A H_O center (site 3 of 3) in NaFeSe₂O₈ (C2/m) (sublattice concentration 1/24) was studied in DSH (remark: doubtful), where its calculated largest energy gap near the Fermi level equals 2.779 eV.
Within HSE, a Cu_S⁰ center in BaLaCuS₂Se (Cmcm) (periodic cell with 36 atoms) is found to have a calculated largest energy gap near the Fermi level of 2.169 eV and a calculated ε(lowest unoccupied) − ε(highest occupied) of 0.000 eV.
Ge substituting for Li in ilmenite-type LiNbO3 (R-3) (1 in 8) was studied in HSE, where its calculated largest energy gap near the Fermi level equals 2.792 eV, its calculated ε(lowest unoccupied) − ε(highest occupied) equals 0.000 eV, its total magnetization of the cell equals 1 μB and its highest spin magnetic moment among all atomic sites equals 0.096 μB. Measurements on undoped LiNbO3 (trigonal, R3c) find a band gap of 4.0 eV.
Within GGA-PBEsol, the silver niobium oxide AgNb₃O₈ (Cm) is found to have a calculated largest energy gap near the Fermi level of 1.923 eV and a calculated ε(lowest unoccupied) − ε(highest occupied) of 1.923 eV.
Within PBEsol0, In3Ga4AsSb6 (P1) is found to have a calculated largest energy gap near the Fermi level of 0.879 eV and a calculated ε(lowest unoccupied) − ε(highest occupied) of 0.879 eV.
Within HSE, a neutral In-on-Al antisite (site 4 of 5) in InAl5P2As4 (P1) (24-atom cell) is found to have a calculated largest energy gap near the Fermi level of 2.320 eV and a calculated ε(lowest unoccupied) − ε(highest occupied) of 2.320 eV.
Pb3Zr2TiO9 (Cm) was studied in RS-DDH, where its calculated largest energy gap near the Fermi level equals 4.272 eV and its calculated ε(lowest unoccupied) − ε(highest occupied) equals 4.272 eV.
A Mn_Pt center in platinum nitride PtN₂ (Pa-3) (doped with 6.25% manganese) was studied in HSE, where its calculated largest energy gap near the Fermi level equals 1.411 eV, its calculated ε(lowest unoccupied) − ε(highest occupied) equals 1.411 eV, its total magnetization of the cell equals 3 μB and its highest spin magnetic moment among all atomic sites equals 3.237 μB.
Within B3LYP, a V_I⁰ center in LiIO₃ (P3) (periodic cell with 30 atoms) (remark: doubtful) is found to have a calculated largest energy gap near the Fermi level of 2.038 eV. In the lab, undoped LiIO3 (P63) shows a band gap of 4.37 eV (298 K).
Within optB88-vdW, half-Heusler ScNiSb (F-43m) is found to have a calculated largest energy gap near the Fermi level of 0.288 eV and a calculated ε(lowest unoccupied) − ε(highest occupied) of 0.288 eV. Experiment gives ScNiSb (F-43m) a band gap of 0.38 eV (Arrhenius fit of resistivity).
Within DD-RSH-CAM, a N_O center in LaOH (F-43m) (sublattice concentration 1/8) is found to have a calculated largest energy gap near the Fermi level of 2.479 eV, a total magnetization of the cell of 1 μB and a highest spin magnetic moment among all atomic sites of 0.600 μB.
Within r2SCANh, an Ag_Cd center in CdSnGe₂O₇ (Imma) (sublattice concentration 1/4) (remark: doubtful: the cell's symmetry or starting geometry may have kept it from a lower structure) is found to have a calculated largest energy gap near the Fermi level of 1.453 eV and a calculated ε(lowest unoccupied) − ε(highest occupied) of 1.453 eV.
N substituting for O (next to 2 La and 3 Y) in LaY4LuO9 (Cm) (1 in 27) was studied in HISS (remark: doubtful), where its calculated largest energy gap near the Fermi level equals 3.212 eV.
A Ru_Nb center in KNaLaNbO₅ (P4/nmm) (sublattice concentration 1/4) was studied in HSE12s, where its calculated largest energy gap near the Fermi level equals 3.192 eV, its calculated ε(lowest unoccupied) − ε(highest occupied) equals 3.192 eV and its total magnetization of the cell equals 3 μB.
Within r²SCAN, a V_Sb⁰ center in FrNa₂SbS₄ (I-42m) (periodic cell with 32 atoms) is found to have a calculated largest energy gap near the Fermi level of 1.037 eV and a calculated ε(lowest unoccupied) − ε(highest occupied) of 0.000 eV.
the lanthanum lutetium oxide La₃LuO₆ (Pm) was studied in HSE, where its calculated largest energy gap near the Fermi level equals 5.274 eV and its calculated ε(lowest unoccupied) − ε(highest occupied) equals 5.274 eV.
Within HISS, a Ge_Al center in beryllium lanthanum aluminum sulfide BeLa₃AlS₇ (P6₃) (sublattice concentration 1/4) is found to have a calculated largest energy gap near the Fermi level of 1.719 eV, a calculated ε(lowest unoccupied) − ε(highest occupied) of 0.876 eV, a total magnetization of the cell of 1 μB and a highest spin magnetic moment among all atomic sites of 0.241 μB.
A V_S⁰ center in Zn₄SSeTe₂ (Pmm2) (periodic cell with 32 atoms) was studied in HISS, where its calculated largest energy gap near the Fermi level equals 2.547 eV and its calculated ε(lowest unoccupied) − ε(highest occupied) equals 2.547 eV.
Within DD-r2SCANH, Sr substituting for W (site 2 of 2) in monoclinic WO3 (P21/c) (1 in 8) is found to have a calculated largest energy gap near the Fermi level of 2.598 eV, a calculated ε(lowest unoccupied) − ε(highest occupied) of 2.598 eV, a total magnetization of the cell of 4 μB and a highest spin magnetic moment among all atomic sites of 1.139 μB. In the lab, undoped WO3 (P21/c) shows a band gap of 2.7 eV.
Ni₂SiO₄ spinel was studied in HSE, where its calculated largest energy gap near the Fermi level equals 4.657 eV, its calculated ε(lowest unoccupied) − ε(highest occupied) equals 4.657 eV and its highest spin magnetic moment among all atomic sites equals 1.741 μB. Experiment gives Ni2SiO4 (Pnma) an ordered moment of 2.08 μB (for Ni, 2 K, neutron powder diffraction).
A Hf_Sc center (site 1 of 2) in scandium indium gallium nitride ScInGaN₃ (Cm) (sublattice concentration 1/6) was studied in r2SCAN+rVV10+SOC, where its calculated largest energy gap near the Fermi level equals 1.625 eV and its calculated ε(lowest unoccupied) − ε(highest occupied) equals 0.000 eV.
Within HSE, a Ca_Ag center in tetragonal AgGaS₂ (sublattice concentration 1/8) is found to have a calculated largest energy gap near the Fermi level of 2.128 eV and a calculated ε(lowest unoccupied) − ε(highest occupied) of 0.000 eV. Experiment gives undoped AgGaS2 (I-42d) a band gap of 2.7 eV (300 K, thermal gap).
Within HSE, the barium vanadium fluoride BaVF₆ (R-3m) (remark: doubtful) is found to have a calculated largest energy gap near the Fermi level of 3.251 eV.
An Al_Zn center (site 3 of 5) in CdZn₅S₃Se₃ (Cm) (sublattice concentration 1/15) was studied in vdW-DF-cx, where its calculated largest energy gap near the Fermi level equals 1.392 eV and its calculated ε(lowest unoccupied) − ε(highest occupied) equals 0.000 eV.